* ordered Hf0.5Zr0.5N [#6]: DFT (LDA) density of states within about 0.4 eV of the Fermi level 0.305 states/eV per atom
* Ag6InSn [#25]: DFT (LDA) density of states within about 0.4 eV of the Fermi level 0.306 states/eV per atom
* TaWS4 [#8], neutral S monovacancy (VS) (site 1 of 4), 36-atom cell: optB88-vdW density of states within about 0.4 eV of the Fermi level 0.432 states/eV per atom
* Mo5B2Si [#69], P-on-B substitution (PB), 1 in 8: DFT-PBEsol density of states within about 0.4 eV of the Fermi level 0.640 states/eV per atom
* L10 FeNi: DFT-PBEsol density of states within about 0.4 eV of the Fermi level 0.806 states/eV per atom, spin polarisation near the Fermi level -23.83 %, shear modulus (Hill average) 103.5 GPa, Young's modulus (Hill average) 266.2 GPa, largest spin moment on one atom 2.531 μB, Poisson's ratio (Hill average) 0.286; vs observed: FeNi (alloy, Fm-3m): ordered moment 2.6 μB (for Fe, neutron diffuse scattering)
* PdSe2 [Pbca]: DFT (r2SCAN) density of states within about 0.4 eV of the Fermi level 0.549 states/eV per atom
* Zr [#63], substitutional Ca impurity (CaZr), under -1.5% of biaxial strain in the (10-10) plane, 6.25% Ca: DFT-PBE density of states within about 0.4 eV of the Fermi level 1.108 states/eV per atom
* ordered W0.125Mo0.875N [#25], neutral N monovacancy (VN) (site 4 of 4), 32-atom cell: DFT-PBEsol density of states within about 0.4 eV of the Fermi level 0.413 states/eV per atom
* TaRe [#65], Mn-on-Re substitution (MnRe), 1 in 16: DFT (r2SCAN) density of states within about 0.4 eV of the Fermi level 0.507 states/eV per atom, spin polarisation near the Fermi level 5.87 %, net spin moment of the cell 2.831 μB, largest spin moment on one atom 3.227 μB
* HfReSi [#189], Ga-on-Si substitution (GaSi) (9-fold site), 11.1% Ga: DFT-PBEsol density of states within about 0.4 eV of the Fermi level 0.369 states/eV per atom
* IrCu6Al [#123]: DFT (LDA) density of states within about 0.4 eV of the Fermi level 0.350 states/eV per atom
* Ge3C [#164]: DFT-PBE density of states within about 0.4 eV of the Fermi level 0.142 states/eV per atom
* SnWS2TeSe [P3m1], neutral Te-on-Se antisite, 24-atom cell: rVV10 density of states within about 0.4 eV of the Fermi level 0.313 states/eV per atom
* TiP-type ZrAs, neutral As monovacancy (VAs) (site 2 of 2), 32-atom cell: DFT-PBE density of states within about 0.4 eV of the Fermi level 0.426 states/eV per atom
* TiTa3Al2C2 [#156]: DFT-PBEsol density of states within about 0.4 eV of the Fermi level 0.328 states/eV per atom
* α-MnTe [P63/mmc], neutral Te interstitial, 36-atom cell: DFT (r2SCAN) density of states within about 0.4 eV of the Fermi level 0.089 states/eV per atom, net spin moment of the cell 0.001 μB, largest spin moment on one atom 4.276 μB